Mn6Pd5Ni [Immm] by DFT-r2SCAN (remark: not the ground state) => net spin moment 2.31 μ_B/atom
CoF6Ga [#148], -0.75% uniaxial strain along [0001] by DFT-HSE06 => net spin moment 0.50 μ_B/atom
MoNb2ReS8 [#156] by HSEsol => net spin moment 0.08 μ_B/atom
MnZn [#123], spins parallel by mBEEF => net spin moment 1.91 μ_B/atom
MoTe6V2 [#187] by DFT-r2SCAN => net spin moment 0.22 μ_B/atom
STe3VW [#156], spins alternating (0001) planes by MGGAC => net spin moment 0.00 μ_B/atom
Ba2CoLiN [#123], on the lattice of Ba2CoAgN by DFT (LDA) => net spin moment 0.00 μ_B/atom
Fe4Ge4Hf2Nb [#71], spins ferromagnetic by BEEF-vdW => net spin moment 0.57 μ_B/atom
B27 BFe by DFT-r2SCAN => net spin moment 1.03 μ_B/atom [expt.: saturation moment per atom = 0.55 μB (beta-BFe type, 4 K, magnetometry)]
Co6IrNi5 [#65], +3% uniaxial strain along [001] by DFT-PBEsol => net spin moment 1.15 μ_B/atom
Fe2Sb3 [#167] by DFT-r2SCAN => net spin moment 0.87 μ_B/atom
MnPPd [#189], spins parallel by HSE12s => net spin moment 1.36 μ_B/atom
Cu4Hg5Mn [#123], +2.4% biaxial strain in the (001) plane by OFR2 => net spin moment 0.40 μ_B/atom
hcp Co, spins parallel by DFT-HSE06 => net spin moment 1.77 μ_B/atom [expt.: Co (P63/mmc): saturation moment per atom = 1.72 μB (bulk)]
Co3Rh [#187], on the lattice of FeCo3 by PBEsol+SOC => net spin moment 1.28 μ_B/atom
AlGa2Gd3Pd3 [#38] by DFT-PBEsol => net spin moment 2.38 μ_B/atom
Co6FePt7 [#12], +3% biaxial strain in the (001) plane by DFT-PBEsol => net spin moment 1.19 μ_B/atom
B4CrFe2Mg [#47] by DFT-r2SCAN => net spin moment 0.36 μ_B/atom
FeNi4Pt4 [#139] by DFT-r2SCAN => net spin moment 0.88 μ_B/atom
Co5In2Ni [R3m] by DFT-HSE06 => net spin moment 1.34 μ_B/atom
CoMoTa [#107] by DFT (LDA) => net spin moment 0.33 μ_B/atom
IrMn [#123] by WC => net spin moment 0.00 μ_B/atom
MnO3Ti [#161], -2.4% biaxial strain in the (0001) plane, other dimensions held by DFT (LDA) => net spin moment 0.00 μ_B/atom
F6FeMn [#148], on the lattice of MnNiF6 by DFT-HSE06 => net spin moment 0.88 μ_B/atom
Au2Co2CuSb [#187] by DFT-r2SCAN => net spin moment 0.50 μ_B/atom
Co3Ni2AgIn2 [R3m], on the lattice of Pd3Ni2AgIn2 by DFT-PBEsol => net spin moment 0.64 μ_B/atom
CrPt6V [#123], +0.75% biaxial strain in the (001) plane by DFT-HSE06 => net spin moment 0.49 μ_B/atom
RuCo2PdNi4 [Pmmm] by DFT-PBEsol => net spin moment 0.74 μ_B/atom
MoNO5 [#15], at 4 GPa by optB88-vdW => net spin moment 0.09 μ_B/atom
MnGe [P6/mmm], spins alternating (0001) planes by MVS => net spin moment 0.00 μ_B/atom [expt.: MnGe (cubic B20 (FeSi type), P213): saturation moment per atom = 1 μB (ceramic, high-field magnetisation)]
Mn4N [#221], +3% biaxial strain in the (110) plane, other dimensions held by DFT-r2SCAN => net spin moment 2.90 μ_B/atom [expt.: unstrained Mn4N (Pm-3m): saturation moment per atom = 0.24 μB (net moment per unit cell of Mn4N)]
GaMn3 [#225] by BEEF-vdW (remark: not the ground state) => net spin moment 1.00 μ_B/atom [expt.: GaMn3 (cubic D0_3, Fm-3m): saturation moment per atom = 0.133 μB (film, 300 K, on V-buffered MgO, possible atomic disorder)]